DFT results

At the r2SCAN+rVV10 level, RbMn2Be2As3 (P4mm) shows a max. atomic moment of 3.81 μB, a magnetisation μ_0M of 0.00 T and an energy gain of the FM state over the most stable alternative spin configuration of -446.2 meV per magnetic atom.
At the DFT-r2SCAN level, Cs2Li3CrTe4 (cesium lithium chromium telluride) (P21/m) shows a max. atomic moment of 3.27 μB, a magnetisation μ_0M of 0.11 T and an energy gain of the FM state over the most stable alternative spin configuration of 0.0 meV per magnetic atom.
According to DFT-r2SCAN, Sr4CoO5 (strontium cobalt oxide) (Cmcm) has a max. atomic moment of 0.86 μB, a magnetisation μ_0M of 0.00 T and an energy gain of the FM state over the most stable alternative spin configuration of -20.6 meV per magnetic atom.
At the DFT-r2SCAN level, BiPtOsO6 (bismuth platinum osmium oxide) (P312) shows a max. atomic moment of 1.28 μB, a magnetisation μ_0M of 0.00 T and an energy gain of the FM state over the most stable alternative spin configuration of -58 meV per magnetic atom.
According to r2SCAN+U, NiCoFeO4 (nickel cobalt iron oxide) (Imma) has a max. atomic moment of 3.71 μB, a magnetisation μ_0M of 0.51 T and an energy gain of the FM state over the most stable alternative spin configuration of -135 meV per magnetic atom.
According to DFT-PBE, Fe2AlB2 (iron aluminum boride) (P4/mbm) has a max. atomic moment of 1.37 μB, a magnetisation μ_0M of 0.72 T, an absolute value of the spin polarization at E_F of 16 % and an energy gain of the FM state over the most stable alternative spin configuration of 60 meV per magnetic atom. Measurements on Fe2AlB2 (orthorhombic Fe2AlB2 type, Cmmm) find a saturation moment per atom of 0.5 μB (powder, SQUID magnetometry). Measurements on Fe2AlB2 (Cmmm) find an ordered moment of 1.22 μB (for Fe, 5 K, SQUID saturation magnetization per Fe atom).
At the r2SCAN+U level, LiCrTcO4 (lithium chromium technetium oxide) (P4122) shows a max. atomic moment of 2.42 μB, a magnetisation μ_0M of 0.00 T and an energy gain of the FM state over the most stable alternative spin configuration of -75.3 meV per magnetic atom.
According to DFT-r2SCAN, CrB-type LuGa (remark: the magnetic order is undecided) has a max. atomic moment of 0.07 μB, a magnetisation μ_0M of 0.05 T, an absolute value of the spin polarization at E_F of 25 % and an energy gain of the FM state over the most stable alternative spin configuration of 3 meV per magnetic atom.